| compound | space group | system | functional | remark | result | lab value |
|---|---|---|---|---|---|---|
| CdSnF6 | R-3 | - | PBE0 | - | calculated minimum vertical band gap 6.726 eV | - |
| In2CS | R-3m | - | PET-MAD-S 1.6 (machine-learned potential) | - | bulk modulus B$_0$ 105 GPa | - |
| tetragonal CuW | #123 | - | rev-vdW-DF2 | - | calculated E$_{gap}$ 0.00 eV | - |
| Sb2S2Te | I4/mmm | at 4.5 GPa | r2SCAN | - | lattice parameter a 4.414 angstrom; c-axis length 12.24 angstrom; theoretical density 6.063 g/cm^3; average distance from each atom to its closest neighbor 2.804 angstrom; minimum first-shell distance around Te 3.526 angstrom; maximum distance from Te to its first-shell neighbors 3.772 angstrom | - |
| Mn2HgS3 | Imm2 | no spin | LDA | doubtful: it includes the strain energy of another functional's geometry | total energy relative to the ferromagnetically initialized calculation -341.6 meV per Mn atom | - |
| SnWO5 | Pmn21 | +2.4% uniaxial strain along [001], other dimensions held | PBE | - | CBM effective mass 0.70 m_e | - |
| α-NiS | P63/mmc | +2.4% shear strain between [11-20] and [1-100] | CHGNet 0.3.0 (machine-learned potential) | - | lowest optical phonon frequency at Γ (imaginary shown as negative) -144.8 cm-1 | - |
| trigonal PtZrS$_4$ | #156 | - | PBE+D3(BJ) | doubtful | average high-frequency dielectric constant 11.99; polarization-averaged long-wavelength refractive index 3.463 | - |
| B2 AlIr | - | - | WC | doubtful | DOS within ~0.2 eV of E$_F$ 0.239 states/eV per atom | - |
| TiTa3Ru4 | Cmmm | - | r2SCAN+rVV10 | - | DOS within ~0.2 eV of E$_F$ 0.879 states/eV per atom | - |
| trigonal AlGa$_2$In$_3$As$_6$ | #156 | - | HSE06 | - | calculated E$_{gap}$ 0.79 eV | - |
| CrNi4Tl | P3m1 | - | PBE | - | maximum local spin moment 3.220 μB | - |
| Li3Bi | P63/mmc | -2.4% uniaxial strain along [0001] | PW91 | - | calculated minimum vertical band gap 0.995 eV | - |
| iron telluride | - | 2D form | WC | - | maximum local spin moment 2.343 μB | - |
| rock-salt AgCl | Fm-3m | -0.5% biaxial strain in the (001) plane | PBEsol+D3(BJ) | - | CBM effective mass 0.25 m_e | unstrained AgCl (Fm-3m): electron mass = 0.302 m_e |
| spinel magnesium indium oxide | - | at 10 GPa | MACE-MPA-0 (machine-learned potential) | - | atomic volume 12.3 Å³/atom | - |
| orthorhombic Fe$_3$C$_2$ | #62 | - | r2SCAN | - | net magnetic moment μ 1.04 μ_B/atom | - |
| cubic Cs$_2$FBr | #225 | - | PBEsol | - | theoretical density 4.697 g/cm^3; average distance from each atom to its closest neighbor 3.473 angstrom; lattice parameter a 8.019 angstrom; average of the 8 shortest interatomic distances from the F site 3.473 angstrom | - |
| Li5NaCl6 | C2/m | - | LDA | - | atomic volume 16.2 Å³/atom | - |
| cubic GaY$_3$P$_4$ | #221 | - | r2SCAN | - | ΔH$_f$ -1.28 eV atom⁻¹ | - |
| monoclinic Al$_3$InN$_4$ | #8 | - | HSE03 | - | calculated E$_{gap}$ 3.28 eV | - |
| tetragonal CuNaSe | #129 | +1.2% axial strain in the [110] direction | HSE06 | - | calculated E$_{gap}$ 1.27 eV | - |
| trigonal ZnHgMgTe$_3$ | #156 | - | PBE | - | hole effective mass (harmonic mean over directions) 0.125 m_e | - |
| B1 germanium carbide | - | - | LDA | - | ΔH$_f$ 1.19 eV atom⁻¹ | - |
| rhombohedral Pt$_2$CsSe$_3$ | #166 | ε$_{biax}$ = -0.5% in the (0001) plane | HSE06@PBE | - | calculated E$_{gap}$ 1.76 eV | - |
| hexagonal AlY$_2$N$_3$ | #186 | - | PBEsol | - | C$_{33}$ 144.6 GPa; C$_{44}$ 53.29 GPa | - |
| orthorhombic HZO | #50 | - | SCAN | doubtful: it includes the strain energy of another functional's geometry | ΔH$_f$ -3.85 eV atom⁻¹ | - |
| orthorhombic TaSbO$_5$ | #26 | - | LDA | doubtful: it includes the strain energy of another functional's geometry | ΔH$_f$ -2.33 eV atom⁻¹ | - |
| Sn6MgZnO8 | - | sheet, +1% biaxial strain in its plane | r2SCAN | - | hole effective mass (harmonic mean over directions) 5.333 m_e; strain-induced change in total energy 1.752 meV per atom; average in-plane stress (tensile positive) 0.885 N/m | - |
| orthorhombic MoW | #67 | - | PBE | - | lattice parameter a 3.170 angstrom; cell parameter along the b axis 4.492 angstrom; c-axis length 8.984 angstrom; theoretical density 14.53 g/cm^3; average distance from each atom to its closest neighbor 2.744 angstrom; minimum nearest-neighbour distance for W 2.749 angstrom | - |
| Ag2H6SeSO10 | P1, #1 | - | r2SCAN | - | atomic volume 11.6 Å³/atom | - |
| Pb3HgS2Se2 | Cm | - | GLLB-SC | - | calculated E$_{gap}$ 1.03 eV | - |